Al4P3N in P-43m was studied in PET-OMAD-S (machine-learned potential), where its average volume per atom equals 17.4 Å³ per atom.
breithauptite (NiSb) in P63/mmc was studied in GGA-PBEsol, where its electron-phonon resistivity at 300 K equals 8.8 uOhm cm.
Within GGA-PBEsol, B2 ScRu in Pm-3m is found to have a single-crystal elastic constant C44 of 47.18 GPa, a free-carrier plasma energy averaged over all directions of 7.558 eV, a (ρλ)_avg over directions of 6.230 10⁻¹⁶ Ω m², a Voigt-Reuss-Hill Poisson ratio ν_VRH of 0.337, an aggregate compressional wave velocity VP of 5.516 km/s and a transverse wave speed cT in a polycrystalline solid of 2.735 km/s.
Within GGA-PBEsol, TiVC2 in R-3m is found to have an average volume per atom of 9.3 Å³ per atom.
orthorhombic FeSe2 (pressurized to 4 GPa) was studied in GGA-PBEsol, where its average volume per atom equals 15.5 Å³ per atom. In experiments on FeSe2 (Pnnm) at ambient pressure, the volume is 16.58 Å³/atom (diffraction).
Within PET-OMAD-S (machine-learned potential), ordered ZnS0.5Te0.5 in P-4m2 is found to have a bulk elastic modulus of 60 GPa.
Within GGA-PBE, In4P3N in P-43m is found to have a mixing energy relative to InP and InN in the F-43m structure of 96.09 meV/atom.
Within GGA-PBE, TaGa3 in I4/mmm is found to have a density of states within about 0.2 eV of the Fermi energy of 0.218 states/eV per atom.